Simulation summary

According to PET-OMat-S+D3(BJ) (machine-learned potential), Au2N2C2SO [No. 6] (+2% isotropic strain within the (001) plane) has an energy relative to the unstrained cell of 0.846 meV/atom and a mean in-plane stress, positive in tension of 0.375 GPa.
According to Tersoff (force field), ZnO [No. 160] (uniaxially strained by +1.5% along [0001]) has a volume of 11.9 Å³/atom. In the lab, unstrained ZnO (P63mc) shows a volume of 11.90 Å³/atom (293 K, diffraction).
According to GGA-PBEsol, BeZn2Te3 [No. 156] has a lowest optical phonon at the zone centre (negative if imaginary) of 39.43 cm⁻¹, a mean lattice thermal conductivity at 300 K of 17.64 W/(m K), a lattice thermal conductivity across the c axis at 300 K of 18.50 W/(m K), a lattice thermal conductivity along the c axis at 300 K of 15.93 W/(m K) and a mean lattice thermal conductivity at 300 K with a single isotope of each element of 18.49 W/(m K).
At the GW (G0W0 from PBEsol) level, Cs2PtH2 [No. 139] shows a theoretical band gap of 2.48 eV.